compound & space group & system & method & result & measured \\
\hline
B3 zinc oxide & - & biaxial ε$_{∥}$ = +0.75%, (001) plane & RPBE & volume 12.8 A^3/atom & unstrained ZnO (P63mc): volume = 11.90 Å³/atom (293 K, diffraction) \\
LaYO3 & P3m1 & at 3 GPa & r2SCAN meta-GGA & computed E$_{g}$ 4.55 eV & - \\
anatase (titanium dioxide) & - & biaxial ε$_{∥}$ = +4.5%, (110) plane & DFT (PBEsol) & unit-cell parameter a 3.770 Å; c 9.994 Å; density ρ 3.751 g/cm^3; average nearest-neighbor distance 1.945 Å; shortest center-to-vertex distance in the O coordination polyhedron 1.945 Å; longest center-to-vertex distance in the O coordination polyhedron 2.020 Å & unstrained TiO2 (I41/amd): a = 3.872, c = 9.616 Å (diffraction); unstrained TiO2 (anatase, I41/amd): density = 3.894 g/cm³ (298 K, X-ray density from lattice parameters) \\
zinc-blende GaP & F-43m & - & HSE06@PBE & computed E$_{g}$ 2.25 eV & band gap = 2.35 eV (zincblende, 0 K) \\